{"compound": "Sb5P", "system": "sheet", "method": "r2SCAN", "remark": "doubtful: it relaxed to a cell whose proportions differ from the given one's by over 8%", "theoretical smallest direct gap [eV]": 0.580}
{"compound": "B2SbAs", "space_group": "Cm", "method": "r2SCAN", "theoretical smallest direct gap [eV]": 0.758}
{"compound": "C10H10Cl4N2Pt", "space_group": "#12", "system": "P = 1 GPa", "method": "HSE06+D3(BJ)", "theoretical smallest direct gap [eV]": 2.080}
{"compound": "NaLiPb2S3", "space_group": "#8", "method": "rVV10", "theoretical smallest direct gap [eV]": 0.950}
{"compound": "KYbO2", "space_group": "#166", "method": "HSE06", "remark": "4f levels left out", "theoretical smallest direct gap [eV]": 5.670, "hole mass (harmonic mean over directions) [m_e]": 0.953}
{"compound": "Ba3GeO5", "space_group": "#215", "method": "HSE06", "theoretical smallest direct gap [eV]": 3.828, "shear modulus (Hill average) [GPa]": 25.48, "Young's modulus (Hill average) [GPa]": 68.83, "elastic constant C11 [GPa]": 100.7, "elastic constant C12 [GPa]": 64.85, "elastic constant C44 [GPa]": 32.28}
{"compound": "YSeH", "space_group": "#187", "method": "evGW0@PBEsol", "theoretical smallest direct gap [eV]": 3.226, "median energy of the optical transitions [eV]": 6.473}
{"compound": "PbCdSe2", "space_group": "#26", "method": "HSE06", "theoretical smallest direct gap [eV]": 2.447, "median energy of the optical transitions [eV]": 5.125}
{"compound": "C5FeS5", "space_group": "#15", "method": "HSE06", "theoretical smallest direct gap [eV]": 2.914, "hole mass (harmonic mean over directions) [m_e]": 2.006}
{"compound": "C4H6N4O3Se2", "space_group": "#2", "method": "MS1", "theoretical smallest direct gap [eV]": 3.465}
{"compound": "CaFeSi2O6", "space_group": "#15", "system": "ISPIN = 1", "method": "HSE06", "theoretical smallest direct gap [eV]": 4.658}
{"compound": "magnesium antimonate (MgSb2O6)", "space_group": "#113", "system": "at the lattice parameters of MgBi2O6", "method": "B1WC", "theoretical smallest direct gap [eV]": 1.060, "measured": "unstrained MgSb2O6 (P42/mnm): band gap = 4.05 eV (powder, UV-vis diffuse reflectance)"}
{"compound": "cobalt phosphoselenide (CoPSe)", "space_group": "#198", "method": "HSE06", "theoretical smallest direct gap [eV]": 2.092}
{"compound": "TeSe2", "space_group": "#92", "method": "HSE12", "theoretical smallest direct gap [eV]": 1.773, "median energy of the optical transitions [eV]": 3.171}
{"compound": "Mg3HgZn4Se8", "space_group": "#156", "system": "-2% (0001) biaxial strain", "method": "PBEsol", "theoretical smallest direct gap [eV]": 0.486}
{"compound": "Ba5Hf4O13", "space_group": "#139", "system": "uniaxially strained by +1% along [001]", "method": "r2SCAN", "theoretical smallest direct gap [eV]": 4.328}